Calculated properties

[revTPSS] MnLiAs [P4/nmm], same cell size and shape as CrMnAs: DOS within ~0.2 eV of EF = 0.621 states/eV per atom, spin polarization near the Fermi level = -32.34 %, largest single-site spin moment (m_max) = 3.671 Bohr magnetons [experiment: unstrained MnLiAs (tetragonal, antiferromagnetic, P4/nmm): ordered moment = 3.72 μB (for Mn, 1.6 K, neutron powder diffraction)]
[LDA] Cu3W [P4/mmm]: DOS within ~0.2 eV of EF = 0.531 states/eV per atom, ⟨vF⟩ = 5.185 10⁵ m/s
[vdW-DF-cx+SOC] CoZn [P4/mmm]: DOS within ~0.2 eV of EF = 1.538 states/eV per atom, largest single-site spin moment (m_max) = 1.115 Bohr magnetons, largest single-atom μ_orb (magnitude) = 0.091 Bohr magnetons
[r2SCAN] Zr6RuO [P-1]: DOS within ~0.2 eV of EF = 0.532 states/eV per atom